Calculated properties

orthorhombic-I HfO$_2$ ([100] axis strained uniaxially by +2%) was studied in r2SCAN meta-GGA, where its average volume per atom equals 11.0 Å^3/atom. In the lab, unstrained HfO2 (Pbca) shows a volume of 11.04 Å³/atom (diffraction). Within DFT (PBEsol), tetragonal SnHf$_4$BN$_4$ (I4/m) is found to have an average volume per atom of 12.2 Å^3/atom. rhombohedral VBiCl$_6$ (R$\bar{3}$) was studied in r2SCAN meta-GGA, where its average volume per atom equals 25.1 Å^3/atom. Within r2SCAN meta-GGA, anti-La2O3-type Mg$_3$N$_2$ is found to have an average volume per atom of 11.4 Å^3/atom. Within r2SCAN meta-GGA, orthorhombic CdLaCsSe$_3$ (Cmcm) is found to have an average volume per atom of 34.6 Å^3/atom. Within r2SCAN meta-GGA, orthorhombic Ga$_3$PdSr$_2$ (Fmmm) is found to have an average volume per atom of 25.3 Å^3/atom. Within HISS, orthorhombic SnPb$_2$S$_3$ (Immm) (input structure: Imm2) is found to have an average volume per atom of 25.9 Å^3/atom. Within DFT (PBEsol), wurtz-stannite Cu$_2$MgSiSe$_4$ is found to have an average volume per atom of 21.7 Å^3/atom. As measured, Cu2MgSiSe4 (Pmn21) has a volume of 21.98 Å³/atom (293 K, diffraction).